| Crystal | Space group | Case | Theory | Result | experimental value |
|---|---|---|---|---|---|
| Li4AgF5 | R-3m, No. 166 | +3% biaxial strain in (0001), no Poisson relaxation | PBE | average electron effective mass 1.55 m_0 | - |
| Ge2As2Te5 | P-3m1, No. 164 | (0001) biaxial strain, ε = +0.8% | rev-vdW-DF2 | lattice parameter a 4.183 Å; c-axis lattice parameter 16.53 Å; ρ_calc 6.185 g/cm3; nearest-neighbor distance averaged over all atoms 2.925 Å; minimum distance from As to its nearest neighbors 2.867 Å; maximum distance from As to its first-shell neighbors 3.037 Å | unstrained Ge2As2Te5 (trigonal, P-3m1): a = 4.084, c = 17.01 Å, density 6.3 g/cm³ (X-ray density) |
| beta-MnAu | - | - | RPBE | volume 17 Å³ per atom | - |
| MgZn3Te4 | Cm, No. 8 | - | HSEsol | calculated smallest valence-to-conduction band gap at the same k-point 2.145 eV | MgZn3Te4 (alloy, F-43m): band gap 2.4 eV (UV-vis-NIR transmittance) |